Simulation summary

compound	symmetry	case	experiment	method	result
La2Nb2O7	Fd-3m	(111) facet	-	DFT-r2SCAN	surface energy 0.72 J/m2
Mg8GeSi3O16	Cm	-	-	G₀W₀@r²SCAN (with r²SCAN's spin-orbit coupling added)	calculated lowest direct energy gap at the G0W0 level including spin–orbit interaction 7.66 eV; calculated ΔEg (direct minus fundamental, SOC-corrected G0W0) 0.03 eV
Mn2VS4	Cm	-	-	r²SCAN+rVV10	atomic volume 17.2 Å3/atom
ZrSn2S4	C2/m	-	-	r²SCAN+rVV10	atomic volume 24.2 Å3/atom
CTeO5	P2_1/c	-	-	r²SCAN+rVV10	D_calc 3.51 g/cm^3; energy relative to competing phases 66 meV per atom; cohesive energy 4.60 eV per atom
PbOs2O6	P4/mmm	-	-	DFT-HSE06	net spin moment 0.00 μB/atom
Y2Mg2RhIr4Zn3	Pm	-	-	DFT-r2SCAN	atomic volume 16.8 Å3/atom
Ti3AlP4	R-3m	-	-	r²SCAN+rVV10	enthalpy of formation -1.01 eV per atom
vivianite-type Mg3(PO4)2·8H2O	-	-	-	r²SCAN+rVV10	bulk elastic modulus 52 GPa
BaB3C2N	Amm2	-	-	DFT-r2SCAN	D_calc 3.66 g/cm^3; cohesive energy 6.45 eV per atom; electronic density of states at the Fermi level N(EF) 0.012 per eV per atom
Ti3V10O16	R-3m	-	-	r²SCANh	enthalpy of formation -2.83 eV per atom
V2SF4	P4/nmm	-	-	DFT-r2SCAN	atomic volume 14.9 Å3/atom
FeB2	R-3m	-	FeB2 (P6/mmm): volume = 8.12 Å³/atom (diffraction)	DFT-r2SCAN	atomic volume 7.8 Å3/atom
ZrTcO4	P-421m	-	-	DFT-HSE06	HSE06 mean altermagnetic band splitting 0.105 eV
Zr3Cu5	Cmcm	no spin	-	DFT-r2SCAN	atomic volume 16.0 Å3/atom
Zn2FeScO5	Pca2_1	-	-	r²SCAN+U	enthalpy of formation -2.31 eV per atom
La2MnIrN4	Pnma	-	-	DFT-r2SCAN	D_calc 8.38 g/cm^3; energy relative to competing phases 43 meV per atom; cohesive energy 5.64 eV per atom; electronic density of states at the Fermi level N(EF) 0.15 per eV per atom
TaNbOs8	P4/m	-	-	the RPA on the bulk modulus (on r²SCAN's orbitals)	bulk modulus in the random-phase approximation 360 GPa
AgGa3As2Se2	P-4m2	-	-	DFT-r2SCAN	atomic volume 23.9 Å3/atom
Ga2Mo4O9	P-3c1	-	-	r²SCAN+U	atomic volume 11.2 Å3/atom
HgSn8	R-3m	-	-	r²SCAN+rVV10	bulk elastic modulus 41 GPa
NiIr2O5	Cc	-	-	r²SCAN+U	enthalpy of formation -0.95 eV per atom
GaSnTaS5	P3m1	-	-	r²SCAN+rVV10	enthalpy of formation -0.79 eV per atom
Na2GeS3	Cmc2_1	(100) facet	-	DFT-r2SCAN	E_vac − E_VBM 5.19 eV